Calculated properties

formula & symmetry & case & method & remark & result & observed \\
\hline
SnTi3N4Cl4 & Cmm2 & - & vdW-DF-cx & doubtful & electron effective mass m* 0.56 m0 & - \\
AgInSeS & I212121 & on the lattice of AgGaSeS & LAK & - & harmonic mean of the directional hole effective masses 0.440 m0 & - \\
Sb3GaSe4Te2 & - & 2D form, under an in-plane biaxial strain of +0.5% & PBE & doubtful & CBM depth below vacuum 4.62 eV & - \\
EuNi2As2 & I4/mmm & +0.8% (001) biaxial strain & PBE & - & a-axis length 4.142 angstrom; c-axis lattice parameter 10.05 angstrom; theoretical density 8.075 g/cc; average nearest-neighbor distance 2.546 angstrom; shortest center-to-vertex distance in the As coordination polyhedron 2.377 angstrom; largest As–ligand distance in the first coordination shell 2.377 angstrom & unstrained EuNi2As2 (tetragonal ThCr2Si2 type, I4/mmm): a = 4.101, c = 10.047 Å (single crystal, 2 K, single-crystal neutron diffraction) \\
NaLaVO4 & I4mm & FM ordering & PBE & doubtful & density of states within about 0.4 eV of the Fermi energy 0.372 states/eV per atom; spin polarisation near the Fermi level 77.61 % & - \\
HfNb & Cm & - & r2SCAN & - & atomic volume 20.1 Å³ per atom & - \\
Cs2Rb2Cl3Br & P4mm & - & B3LYP & - & theoretical lowest direct band-gap energy E_dir 6.162 eV & - \\
copper monoxide & P4_2/mmc & fixed AgO cell & MACE-MPA-0 (machine-learned potential) & without LO-TO splitting & maximum zone-center phonon frequency (no LO-TO splitting) 312 cm⁻¹ & unstrained CuO (monoclinic tenorite, C2/c): highest zone-centre phonon 633.5 cm⁻¹ (powder, in situ Raman) \\